DFT results

When Pt3Cd3In2 (Pmm2) (-1% uniaxial strain along [010]) is calculated with GGA-PBE, the volume is 18.9 Å³/atom.
We ran r²SCAN on α-WSnO4 (+2.4% biaxial strain in the (010) plane, other dimensions held) (remark: doubtful) and found that its hole mass (harmonic mean over directions) is 2.846 m_e.
When ordered Sn0.5Ge0.5Si2N4 (Pm) is calculated with SevenNet-0 (machine-learned potential), the bulk modulus is 176 GPa.
When InGa2SbN4 (P-42m) is calculated with SevenNet-l3i5 (machine-learned potential), the elastic constant C44 is 25.60 GPa.
When MnFe4Co3 (Pm) is calculated with r²SCAN (remark: doubtful: it includes the strain energy of another functional's geometry), the formation energy is -0.08 eV/atom.
We ran GGA-PBE on Li6NBr3 (I4/m) (-3% uniaxial strain along [100]) and found that its volume is 17.7 Å³/atom. Measurements on unstrained Li6NBr3 (Fm-3m) find a volume of 17.59 Å³/atom (diffraction).
We ran RPBE on ZrWC2 (R-3m) and found that its density of states within about 0.2 eV of the Fermi level is 0.293 states/eV per atom and its mean Fermi velocity is 5.848 10⁵ m/s.
We ran GGA-PBE on Sc2InN3 (P-3m1) (+2.4% biaxial strain in the (0001) plane, other dimensions held) (remark: without LO-TO splitting) and found that its highest zone-center phonon frequency is 569 cm-1.
When Sn2PbSi5 (Pm) is calculated with GGA-PBE, the density of states within about 0.2 eV of the Fermi level is 0.033 states/eV per atom.
When YSc2In2N5 (R-3m) (-1% biaxial strain in the (0001) plane) is calculated with GGA-PBE, the volume is 12.6 Å³/atom.
When GaScO3 (P3m1) is calculated with PBE+D3(BJ), the lowest optical phonon at the zone centre (negative if imaginary) is 97.09 cm⁻¹, the mean electronic relative permittivity is 4.476 and the long-wavelength refractive index (mean over directions) is 2.116.
We ran GGA-PBE on HfZrN2 (P-6m2) (on the lattice of HfTiN2) and found that its density of states at the Fermi level is 0.240 states/eV per atom.